Simulation summary

- MgZnGa (space group P-6m2, hexagonal): HSE06 hybrid DFT theoretical bandgap energy 0.00 eV
- Mg2MnAu9 (space group P4/mmm, tetragonal), neutral Au vacancy (site 2 of 4), vs. pure elements, 24 atoms/cell: HSE06 hybrid DFT (remark: doubtful: it includes the strain energy of another functional's geometry) formation energy E_f 0.64 eV
- K3InCl6 (space group R-3, rhombohedral), neutral Cu in an interstitial position, 30-site supercell: PBEsol+D3(BJ) theoretical largest energy gap near the Fermi level 1.661 eV, theoretical energy gap between occupied and unoccupied states 0.251 eV
- RbLi2F3 (space group Immm, orthorhombic), (100)-oriented surface, 9.6 Å thick film: r2SCAN meta-GGA surface energy σ 0.48 J/m^2
- Zr6PdSe2, (10-10) film, about 13 Å thick (on the ordered crystal's own axes): HISS theoretical bandgap energy 0.00 eV
- Ta2IrAl3 (space group P63/mmc, hexagonal), (10-10)-oriented surface, 8.9 Å thick film: r2SCAN meta-GGA surface energy σ 2.00 J/m^2
- Cd2HgO3 (space group R-3m, rhombohedral): DFT (PBEsol) D(E) averaged from about 0.2 eV below to about 0.2 eV above E_F 0.141 states/eV per atom
- ScHfN (space group P3m1, trigonal), (11-20)-oriented surface, 8.0 Å thick film: HSE06 hybrid DFT theoretical bandgap energy 0.00 eV
- PdPt2NiS8 (space group C2/m, monoclinic): r2SCAN+D3(BJ) heat of formation -0.41 eV per atom
- LaRuSi2 (space group P21/m, monoclinic), (010)-oriented surface, 10.2 Å thick film: r2SCAN+SOC E_vac − E_F 3.62 eV
- RuPdZnGa (space group F-43m, cubic), (110)-oriented surface, 8.5 Å thick film: r2SCAN+rVV10 surface energy σ 2.04 J/m^2
- HfVO4 (space group P21/c, monoclinic), (001)-oriented surface, 4.9 Å thick film: vdW-DF net magnetization 0.17 Bohr magnetons per atom
- Ru3Co2Ni2 (space group R-3m): DFT (PBEsol) (remark: without LO-TO splitting) highest Γ-point phonon frequency 277 1/cm
- Mn3Ga4 (space group R-3m, rhombohedral), (0001)-oriented surface, 13.0 Å thick film: DFT (PBEsol) D(E) averaged from about 0.2 eV below to about 0.2 eV above E_F 0.589 states/eV per atom, degree of spin polarisation around E_F -44.88 %, largest local spin magnetic moment μ_spin 2.697 μB
- FeSi2 (space group P4/mmm), Ni substituting for Si, 1 in 16: r2SCAN meta-GGA lattice constant a 2.669 angstrom, c lattice constant 5.146 angstrom, change in average atomic volume -0.112 %
- Sc4Al3N7 (space group R3m): SevenNet-0 (machine-learned potential) shear modulus (VRH average) 108.8 GPa, E_VRH 286.2 GPa, single-crystal elastic constant C11 413.0 GPa, single-crystal elastic constant C12 206.6 GPa, single-crystal elastic constant C13 155.2 GPa, single-crystal elastic constant C33 473.3 GPa
- MgCu2 (space group P63/mmc, hexagonal), neutral Cu vacancy (site 1 of 2), 36-site supercell: r2SCAN meta-GGA D(E) averaged from about 0.4 eV below to about 0.4 eV above E_F 0.365 states/eV per atom
- Sc3Pt4In (space group R-3m, rhombohedral), (10-10)-oriented surface, 4.0 Å thick film: r2SCAN+SOC (remark: doubtful: it includes the strain energy of another functional's geometry) surface energy σ 1.49 J/m^2
- GdPd2O4 (space group I41/a, tetragonal), neutral O vacancy, vs. pure elements, 28 atoms/cell: r2SCAN meta-GGA formation energy E_f 2.50 eV
- Zr2TiFe2Cu (space group I4/mmm, tetragonal): PET-OMat-S (machine-learned potential) bulk modulus B 132 GPa
- YbAuIn2 (space group Cmcm, orthorhombic), (001)-oriented surface, 3.8 Å thick film: MS-PBEl (remark: doubtful: it includes the strain energy of another functional's geometry) surface energy σ 0.96 J/m^2
- ZnV2O6 (space group Amm2), (110) surface, 5.6 Å film: HSE06 hybrid DFT theoretical bandgap energy 3.53 eV; vs experimental value: bulk ZnV2O6 (C2/m): band gap = 2.09 eV (powder, diffuse reflectance)
- Zr2VSe6 (space group R-3, rhombohedral), two-dimensional (2D) nanosheet, 2 layers thick: r2SCAN+D3(BJ) E_vac − E_F 5.88 eV
- Rh3Zn2Al (space group Cmmm): PET-OMAD-S (machine-learned potential) shear modulus (VRH average) 90.19 GPa, E_VRH 233.5 GPa, Hill-averaged Poisson ratio 0.295, longitudinal wave velocity of the polycrystalline aggregate 5.603 km s⁻¹, polycrystalline shear wave velocity 3.023 km s⁻¹, Debye temperature (elastic) 426.4 K
- In4Sn3O12 (space group P1, triclinic), Mg on the In site (site 3 of 4), substitution level 1/8: HSE06 hybrid DFT lattice constant a 6.093 angstrom, unit-cell parameter b 6.255 angstrom, c lattice constant 6.267 angstrom, mean dopant–neighbour distance over the 6 closest atoms 2.150 angstrom, change in average atomic volume -0.585 %
- Cs3K3H4F2 (space group C2): SCAN+rVV10 (remark: doubtful: the cell and its end members may not have kept one structure) formation energy referenced to the Immm phases of K3H2F and Cs3H2F 24.68 meV per atom
- LaPdPb (space group P-62m, hexagonal), (10-10)-oriented surface, 20.1 Å thick film: HSE06 hybrid DFT E_vac − E_F 2.87 eV
- 1T-VS2 (space group P-3m1), Sn substituting for V, 1 in 9: MACE-MPA-0 (machine-learned potential) (remark: doubtful: it includes the strain energy of another functional's geometry) ΔE_sub 2.29 eV
- RbK2PtO4 (space group I-4m2, tetragonal), (100)-oriented surface, 15.8 Å thick film: BEEF-vdW theoretical bandgap energy 0.00 eV
- NiCu2Zn3 (space group P-3m1, trigonal), Pt on the Cu site (site 3 of 3), substitution level 1/12: HSE06 hybrid DFT D(E) averaged from about 0.4 eV below to about 0.4 eV above E_F 0.274 states/eV per atom
- Ru3CoNi2Al6 (space group I4/mmm, tetragonal), neutral Ni vacancy, 24-site supercell: r2SCAN-L D(E) averaged from about 0.4 eV below to about 0.4 eV above E_F 0.288 states/eV per atom
- NaLiTe (space group Pnma): r2SCAN meta-GGA average volume per atom 24.4 Å³/atom; vs experimental value: volume = 25.07 Å³/atom (diffraction)